P₂PbZn₂ (space group P-4m2) by vdW-DF-cx => enthalpy of formation 0.09 eV/atom
Mo2Ti2CN3 (space group R3m) by PET-OMAD-S (machine-learned potential) (remark: without LO-TO splitting) => highest optical phonon frequency at Γ 687 1/cm
A15 Nb₃Si by GGA-PBE (remark: doubtful) => electronic DOS g(E_F) 1.365 states/eV per atom
zinc-blende gallium monophosphide, on the lattice of AlP by GLLB-SC => computed band gap 2.56 eV [expt.: GaP (F-43m): band gap 2.3 eV (p-type)]
NiPt (space group R-3m), spins ferromagnetic by GGA-PBE => mean density of states in a window of roughly ±0.4 eV centred on E_F 1.382 states/eV per atom, spin polarization near the Fermi level -51.48 %, highest spin magnetic moment among all atomic sites 0.826 μB [expt.: Ni0.5Pt0.5 (alloy, Fm-3m): ordered moment 0.28 μB (for Ni, magnetic diffuse neutron scattering)]
As₃IZn₂ (space group C2/c), -1.5% uniaxial strain along [010] by HSE06@PBE => computed band gap 1.64 eV
Hf₃O₈Sn (space group Pmm2) by GGA-PBEsol => harmonic average of the effective mass of holes over crystal directions 1.380 mₑ
GaInPSb (space group Pmm2) by CHGNet 0.3.0 (machine-learned potential) (remark: doubtful: it relaxed to a cell whose proportions differ from the given one's by over 8%) => volume per atom 27.4 A^3/atom
MnPdAs2O7 (space group C2/c) by r²SCAN => total magnetic moment per atom 0.00 Bohr magnetons per atom
CaO₆Sn₂Sr (space group Imm2) by PBE0@PBE => computed band gap 4.72 eV
Co₃Cu₃V₂ (space group C2/m), -3% uniaxial strain along [001] by PET-OMat-S (machine-learned potential) => E_strained − E_unstrained 3.857 meV per atom, uniaxial stress σ (positive in tension) -3.361 GPa
AlB₂InP₄ (space group Amm2), +2% uniaxial strain along [001] by HSE06@PBE => computed band gap 0.90 eV
zinc-blende boron monophosphide (space group F-43m), +1.5% uniaxial strain along [111] by GFN1-xTB (tight binding) => volume per atom 12.1 A^3/atom [expt.: unstrained BP (F-43m): volume 11.77 Å³/atom (diffraction)]
CHfNTi (space group P4/mmm), +2% biaxial strain in the (001) plane, other dimensions held by GGA-PBEsol => average nearest-neighbour interatomic distance 2.228 Å, shortest bond length from C to its first coordination sphere 2.228 Å, maximum distance from C to its first-shell neighbors 2.241 Å
HfO₈Ta₃ (space group Pmmm) by GGA-PBEsol => lattice parameter a 2.973 Å, b 6.895 Å, cell parameter along the c axis 6.962 Å, calculated density 9.881 g/cm^3, average nearest-neighbour interatomic distance 2.021 Å, shortest bond length from O to its first coordination sphere 2.001 Å
HfScAuGa (space group F-43m) by PET-OMat-S (machine-learned potential) => polycrystalline shear modulus in the Voigt-Reuss-Hill approximation 20.60 GPa, modulus of elasticity (Hill average) 58.04 GPa, second-order elastic constant C11 112.6 GPa, second-order elastic constant C12 102.4 GPa, second-order elastic constant C44 47.03 GPa, polycrystalline Poisson's ratio ν (Hill average) 0.409